## Si4C (space group I41/amd), (101) surface plane, thickness t = 10.4 Å
HSE12s results
DOS within ~0.2 eV of EF: 0.242 states/eV per atom

## TaW2SnS8 (space group Cm), nanosheet, 1 monolayer
HSE06+D3(BJ) results
work function Φ: 6.11 eV

## MgBeSe2 (space group I-42d), arsenic incorporated on the selenium sublattice, 1 of 16 replaced
r2SCAN results
net spin magnetic moment per cell: 0.998 Bohr magnetons
highest spin magnetic moment among all atomic sites: 0.328 Bohr magnetons

## ordered Hf0.75Zr0.25S1.25Se0.75 (space group P3m1), bismuth incorporated on the hafnium sublattice (site 2 of 3), 1 of 9 replaced
rVV10 results
substitution energy E_sub: 4.51 eV

## Mg3Ir2CuIn3 (space group P-62m)
vdW-DF-cx results
remark: doubtful: it includes the strain energy of another functional's geometry
formation enthalpy: -0.17 eV/atom

## Mg3Sc4Hf (space group P4/mmm)
MGGAC results
DOS within ~0.2 eV of EF: 0.759 states/eV per atom

## RbScHgBr6 (space group P312), (11-20) surface plane, thickness t = 10.6 Å
r2SCAN results
surface energy σ: 0.13 J/m2

## Pb2HgO2Cl2 (space group C2/m), (110) surface plane, thickness t = 11.0 Å
r2SCAN results
IP: 6.39 eV

## Cu2ZnSiS2Te2 (space group Fmm2), selenium incorporated on the sulfur sublattice, 1 of 8 replaced
r2SCAN+D4 results
computed widest DOS gap near the Fermi level EF: 0.444 eV
computed highest occupied to lowest unoccupied eigenvalue gap: 0.444 eV

## Mn3Al10 (space group P63/mmc), zinc incorporated on the manganese sublattice, 1 of 6 replaced
PBEsol results
unit-cell parameter a: 7.502 Å
cell length c: 7.745 Å
⟨d⟩ from the doped site to its 12 NNs: 2.653 Å
volumetric strain based on volume per atom: 1.567 %

## TiRuRhAl (space group F-43m), zinc incorporated on the aluminum sublattice, 1 of 8 replaced
MACE-MPA-0 (machine-learned potential) results
substitution energy E_sub: 1.34 eV

## Ca4PdN2 (space group Cmcm), lanthanum incorporated on the calcium sublattice (4-fold site), 1 of 16 replaced
r2SCAN results
computed widest DOS gap near the Fermi level EF: 0.532 eV
computed highest occupied to lowest unoccupied eigenvalue gap: 0.000 eV

## Zn3MoN4 (space group Pmn21), carbon incorporated on the nitrogen sublattice (site 2 of 3), 1 of 16 replaced
r2SCAN results
net spin magnetic moment per cell: 1 Bohr magnetons
highest spin magnetic moment among all atomic sites: 0.256 Bohr magnetons

## monoclinic NaSbS2 (space group C2/c)
PBEsol results
computed Eg: 0.41 eV
measured: band gap 1.73 eV (monoclinic, powder, 300 K, UV-Vis diffuse reflectance)

## rock-salt GaN (space group Fm-3m), cobalt incorporated on the gallium sublattice, 6.25% Co-doped
r2SCAN results
computed widest DOS gap near the Fermi level EF: 1.037 eV
computed highest occupied to lowest unoccupied eigenvalue gap: 1.037 eV
measured: undoped GaN (wurtzite, P63mc): band gap 3.39 eV (298 K)

## Sc8C3Se3O (space group R-3m), B substituting for C, 1 in 6
LDA results
DOS within ~0.4 eV of EF: 0.415 states/eV per atom

## TbTiSi (space group P4/nmm)
PBEsol results
DOS within ~0.4 eV of EF: 2.917 states/eV per atom
DOS spin polarization near EF: -63.52 %
highest spin magnetic moment among all atomic sites: 6.072 Bohr magnetons
measured: ordered moment 8.5 μB (for Tb, 2 K, neutron powder diffraction)

## LaO2 (space group C2/m), (010) surface, 10.2 Å film
MVS results
electron affinity: 0.50 eV

## Nb4W3C3N4 (space group P3m1)
AM05 results
DOS within ~0.4 eV of EF: 0.193 states/eV per atom

## Ti4AgZn (space group P4/mmm), (110) surface, 4.2 Å film
r2SCAN results
DOS within ~0.2 eV of EF: 1.361 states/eV per atom

## SrNiH6 (space group R-3m), neutral hydrogen interstitial, supercell size: 32 atoms, reference: pure elements
LDA results
remark: doubtful: it includes the strain energy of another functional's geometry
E_form: 0.69 eV

## La3Al4 (space group Immm)
HSE06 results
volume: 28.1 Å3/atom

## SrRhNiSb2 (space group P4/nmm), (100) surface plane, thickness t = 4.5 Å
r2SCAN results
remark: doubtful: the k-mesh, or the interpolation on it, may be too coarse
work function Φ: 3.86 eV

## Sn5HgSe6 (space group C2/m), (010) surface plane, thickness t = 12.5 Å
r2SCAN results
computed direct band gap: 0.740 eV